With OFR2, we obtain for Bi3Cs3S5Se (space group Cm, monoclinic) a mean electron effective mass of 0.23 electron masses. Calculations on the tantalum niobium boride TaNb2B6 (space group R-3m, rhombohedral) with SCAN+rVV10 yield a formation energy of -0.69 eV per atom. Calculations on YbNi2Si2 (space group I4/mmm) (+1.5% biaxial strain in the (100) plane) with MACE-MPA-0 (machine-learned potential) (remark: without LO-TO splitting) yield a highest zone-center phonon frequency of 335 cm⁻¹. With PBEsol, we obtain for intermetallic YSc2 (space group R-3m, rhombohedral) a resistivity times mean free path, ρλ (in the basal plane) of 12.23 10⁻¹⁶ Ω m² and a resistivity times mean free path, ρλ (along c) of 14.28 10⁻¹⁶ Ω m². Calculations on GeLi2MoN4 (space group I-4, tetragonal) (+2% biaxial strain in the (001) plane) with PBEsol yield a lowest optical phonon at the zone centre (negative if imaginary) of 235.7 cm⁻¹. With r2SCAN+D4, we obtain for the lithium telluride Li3Te2 (space group P-3m1, trigonal) a formation energy of -0.89 eV per atom. Calculations on the francium lutetium indium iodide Fr2LuInI6 (space group Fm-3m, cubic) with r²SCAN yield a volume of 49.7 Å³ per atom. With r²SCAN, we obtain for intermetallic Fe4PdPt3 (space group C222, orthorhombic) a volume of 13.9 Å³ per atom. With PET-OMAD-S (machine-learned potential), we obtain for intermetallic MgCdPt2In2 (space group P-4m2, tetragonal) (-1% biaxial strain in the (001) plane) an energy relative to the unstrained cell of 1.230 meV/atom and a mean in-plane stress, positive in tension of -0.927 GPa. Calculations on BiSbSe6Y2 (space group Pm, monoclinic) with DD-RSH-CAM+SOC yield a calculated smallest direct gap of 1.161 eV. With PBEsol, we obtain for linzhiite (FeSi2) (-0.8% biaxial strain in the (001) plane) a volume of 12.1 Å³ per atom. As measured, unstrained FeSi2 (P4/mmm) has a volume of 12.47 Å³/atom (diffraction). Calculations on Mo2WSe6 (space group Cm) with r2SCAN+D3(BJ) (remark: without LO-TO splitting) yield a highest zone-center phonon frequency of 346 cm⁻¹. Calculations on double perovskite Ba2O6SbY (space group Fm-3m, cubic) with r²SCAN (remark: without LO-TO splitting) yield a highest zone-center phonon frequency of 768 cm⁻¹. With r2SCAN+D4, we obtain for CLiNO (space group Cmcm, orthorhombic) a formation energy of -0.31 eV per atom. Calculations on the titanium molybdenum vanadium nitride Ti2MoVN4 (space group P3m1, trigonal) with LAK (remark: doubtful: it includes the strain energy of another functional's geometry) yield a formation energy of -1.17 eV per atom. With PET-OMAD-S (machine-learned potential), we obtain for Mg6IrRh2 (space group P-3m1) a shear modulus (Hill average) of 40.90 GPa, a Young's modulus (Hill average) of 105.3 GPa, an elastic constant C11 of 158.9 GPa, an elastic constant C12 of 65.52 GPa, an elastic constant C13 of 40.34 GPa and an elastic constant C33 of 138.0 GPa.